DFT results

an optimally tuned hybrid (PBE-based, with a spin-orbit correction) gives stannite CuZn2GaSe4 a min. direct gap minus Eg (optimally tuned hybrid DFT) of 0.00 eV.
r²SCAN predicts that rhombohedral PrGeO (R-3m, no. 166) (remark: 4f levels left out) has a calculated band gap of 0.78 eV.
HSE06, with r2SCAN's spin-orbit correction gives triclinic KAg3TeSe (P-1, no. 2) (wavelength: 780, thickness: 2000, diameter: 20, bias: 3, gap: HSE06, bands: semilocal) a calculated band gap energy Eg of the photodiode material of 0.75 eV.
a fit to the RPA's screening (on r2SCAN's bands) gives cubic CuAl5Se8 (F-43m, no. 216) a screening parameter μ of 1.24 Å⁻¹.
r²SCAN predicts that orthorhombic Ca2NiRh4B4 (Fmmm, no. 69) has a calculated band gap of 0.00 eV.
Boltzmann equation in r2SCAN, with W's mass set to 96 gives orthorhombic DyWB4 (Pbam, no. 55) (temperature: 300, mass of: W, mass: 96.0) a Tr(κph)/3 at T = 300 K from the phonon Boltzmann equation at the r2SCAN level, with one atomic species assigned a different mass of 32.93 W m⁻¹ K⁻¹, a lattice thermal conductivity along the most conductive direction at 300 K (BTE, r2SCAN, atomic mass of one element changed) of 38.51 W m⁻¹ K⁻¹, a lattice thermal conductivity along the least conductive direction at 300 K (BTE, r2SCAN, one element's atomic mass modified) of 29.21 W m⁻¹ K⁻¹, a ratio of maximum to minimum directional lattice thermal conductivity at 300 K from the Boltzmann transport equation with r2SCAN and an altered atomic mass for one element of 1.32, a direction-averaged κL at 300 K without isotope scattering (r2SCAN phonon BTE, modified atomic mass for one element) of 35.20 W m⁻¹ K⁻¹ and a mean fractional linewidth ⟨Γ/ω⟩ at T = 300 K from the phonon BTE (r2SCAN, one element assigned a different mass) of 0.37 %.
r2SCAN+rVV10 gives orthorhombic AgZnInTe3 (510) (C2221, no. 20) a γ_surf of 0.47 J/m².
HSE06 gives monoclinic Ca2BiF (P21/c, no. 14) a HSE06 BTE lattice thermal conductivity κL in the best-conducting direction at 300 K of 1.23 W m⁻¹ K⁻¹.
AMSET without the carriers' screening of phonons (r2SCAN's bands fitted to HSE06's, with spin-orbit coupling) predicts that pyroxene-type BiGaO3 has a polar optical phonon (POP) fraction of intrinsic hole scattering at 600 K of 99 %, a thermoelectric power factor (PF) anisotropy ratio, best/worst axis, with hole doping optimized for the best axis (AMSET, T = 600 K) of 3.5, a maximum p-type power factor along the best axis at 600 K from AMSET of 5.3 μW/(cm K²), a p-type conductivity at p = 10¹⁹ cm⁻³ and 600 K (AMSET) of 2 S/cm and a hole mobility at p = 10¹⁹ cm⁻³ and 600 K (AMSET) of 1 cm²/Vs.
r²SCAN predicts that orthorhombic Y3As2S (Immm, no. 71) has an electrical resistivity of a square nanowire 8 nm wide at 300 K (r2SCAN, with any SOC correction) of 32.3 micro-ohm cm, a r2SCAN Drude scattering time τ of electrons at 300 K, including any SOC correction of 15.6 fs, a ρph(77 K) from Ziman's resistivity formula of 2.20 micro-ohm cm, a r2SCAN plasma energy including any spin-orbit correction of 4.32 eV, a r2SCAN phonon-limited temperature coefficient of resistivity α at 300 K with any correction for spin-orbit coupling of 0.371 % per K and a maximum-to-minimum directional resistivity ratio from r2SCAN with any spin-orbit coupling correction of 1.06.
HSE06+D3 predicts that tetragonal Al2GeSe (I-42d, no. 122) has an E_f of -0.37 eV/atom.
HSE06 gives tetragonal InSn2BrCl4 (I4/mcm, no. 140) a calculated Eg^dir of 3.41 eV.
r²SCAN predicts that hexagonal TcRu3 (P63/mmc, no. 194) has a net magnetic moment μ of 0.00 μB per atom.
Boltzmann equation in r2SCAN, with Mg's mass set to 65.4 predicts that tetragonal MgZnS2 (P-4m2, no. 115) (temperature: 300, mass of: Mg, mass: 65.4) has a Tr(κph)/3 at T = 300 K from the phonon Boltzmann equation at the r2SCAN level, with one atomic species assigned a different mass of 26.71 W m⁻¹ K⁻¹, a lattice thermal conductivity along the most conductive direction at 300 K (BTE, r2SCAN, atomic mass of one element changed) of 27.67 W m⁻¹ K⁻¹, a lattice thermal conductivity along the least conductive direction at 300 K (BTE, r2SCAN, one element's atomic mass modified) of 24.78 W m⁻¹ K⁻¹, a ratio of maximum to minimum directional lattice thermal conductivity at 300 K from the Boltzmann transport equation with r2SCAN and an altered atomic mass for one element of 1.12, a direction-averaged κL at 300 K without isotope scattering (r2SCAN phonon BTE, modified atomic mass for one element) of 29.00 W m⁻¹ K⁻¹ and a mean fractional linewidth ⟨Γ/ω⟩ at T = 300 K from the phonon BTE (r2SCAN, one element assigned a different mass) of 1.63 %.
r²SCAN predicts that Gd6FeBi2 (P-62m) has a theoretical density of 8.99 g/cc, an energy relative to the most stable decomposition products of -13 meV/atom and a cohesive energy of 4.26 eV/atom.
r²SCAN gives Ag6TcF12 (R-3) an incompressibility of 59 GPa.
In experiments on CdS (F-43m), the electronic permittivity is 5.27 (zincblende). r2SCANh predicts that zinc-blende cadmium sulfide has an electronic part of the relative permittivity (εel) of 5.21, a min. optical phonon freq. (Γ point) of 230 cm^-1 and a max. Gamma-point phonon frequency (incl. LO/TO splitting) of 298 cm^-1.
Experimentally, V (Im-3m) has a work function of 4.3 eV. r²SCAN predicts that the (100) surface of V (Im-3m) has a WF of 3.73 eV.
Boltzmann transport with scattering in proportion to the density of states (r2SCAN's bands fitted to HSE06's, with spin-orbit coupling) gives trigonal CaIr2P2 (P3221, no. 154) (temperature: 600, bands: hse06) an undoped Seebeck coefficient at 600 K (scattering rate proportional to the DOS) of -134 uV/K.
HSE06 gives Zn2SiTe4 (I-4) a calculated Eg^dir of 1.80 eV.
DD-r2SCANH with spin-orbit coupling gives monoclinic Nb15MoO40F (C2, no. 5) a calculated band gap of 3.91 eV.
ensemble Monte Carlo (on r2SCAN's valleys corrected by HSE06) gives tetragonal BaAl2Te4 (P4/nbm, no. 125) an average electron transit velocity for the first 50 nm traveled in a 100 kV/cm field of 1.26 10⁷ cm/s and an electron drift velocity under an applied field of 100 kV/cm of 0.88 10⁷ cm/s.
r²SCAN gives rhombohedral TiVO3 (R3c, no. 161) a calculated Eg^dir of 0.84 eV.
perturbation theory (r2SCAN) predicts that monoclinic Sr5P8 (C2/m, no. 12) has an electronic contribution to the dielectric constant as entered in AMSET of 7.9.
r2SCAN+rVV10 gives tetragonal NdScSi (I4/mmm, no. 139) (remark: 4f moments left out) a net magnetic moment μ of 0.33 μB per atom.
r²SCAN gives Sc8HfN6 (R-3) a minimum over directions of the r2SCAN phonon-limited resistivity ρ at 300 K of 17.55 micro-ohm cm.
r2SCAN, harmonic gives orthorhombic Be2InSbN4 (Pmn21, no. 31) a softest optical mode frequency at the Γ point (r2SCAN, negative for an unstable mode) of 105 cm^-1, a frequency of the top phonon branch at Γ at the r2SCAN level, ignoring LO-TO splitting of 800 cm^-1, a lowest wavenumber of the cell-doubling phonons calculated with r2SCAN (negative if imaginary) of 74 cm^-1, a most negative vibrational frequency with the r2SCAN meta-GGA (0 if all frequencies are real) of 0 cm^-1, a maximum phonon frequency (r2SCAN) of 860 cm^-1 and an average phonon frequency (r2SCAN) of 463 cm^-1.
r²SCAN gives monoclinic Ag2HgGeSe2S2 (C2, no. 5) a G-modulus of 14 GPa and a Young's modulus of elasticity of 39 GPa.
the Bethe-Salpeter equation for an X-ray absorption spectrum (on r2SCAN's bands) predicts that rhombohedral K2PbBe2F8 (R-3m, no. 166) has a Bethe–Salpeter Be 1s photoabsorption cross section at the lowest-energy peak of 15 Mb.
r2SCAN+rVV10 gives cubic Cs2HgAlBr6 (311) (Fm-3m, no. 225) (remark: perhaps lowered by a distortion) a γ_surf of 0.20 J/m².
r²SCAN predicts that the (11-20) surface of MgZn4Te5 (P3m1) has a γ_surf of 0.28 J/m².
In the lab, LiIO3 (P63) shows a shear modulus of 22.4 GPa and a Young's modulus of 55 GPa. r2SCAN+U predicts that LiIO3 (P63) has a G-modulus of 24 GPa and a Young's modulus of elasticity of 59 GPa.